Simulation summary

| crystal | space group | experiment | method | result |
|---|---|---|---|---|
| GeS | P-3c1, #165 | GeS (Pnma): smallest direct gap 1.6 eV (single crystal, room-temperature absorption) | HSE06 | computed Eg^dir 0.89 eV |
| KGdCuWO6 | P1, #1 | - | HSE06 | computed Eg^dir 3.73 eV; mass density 7.24 g/cm3; energy relative to competing phases 80 meV/atom |
| rhombohedral K2Sn2O3 | R-3m, #166 | - | HSE06 | computed Eg^dir 1.64 eV; computed energy gap including spin-orbit interaction 1.54 eV |
| K2SeS4 | P-1, #2 | - | HSE06+D3 | computed Eg^dir 2.10 eV; mass density 2.60 g/cm3 |
| CrV4MoO9 | P-3, #147 | - | HSE06 | computed Eg^dir 1.75 eV; mass density 5.37 g/cm3 |
| BaCr10O15 | Cmce, #64 | - | r2SCAN+U | computed Eg^dir 0.31 eV |
| HgIn2SnP4 | P-42m, #111 | - | HSE06 | computed Eg^dir 0.70 eV |
| ordered CdTe0.25S0.75 | R3m, #160 | - | HSE06 | computed Eg^dir 0.67 eV; computed energy gap including spin-orbit interaction 0.36 eV |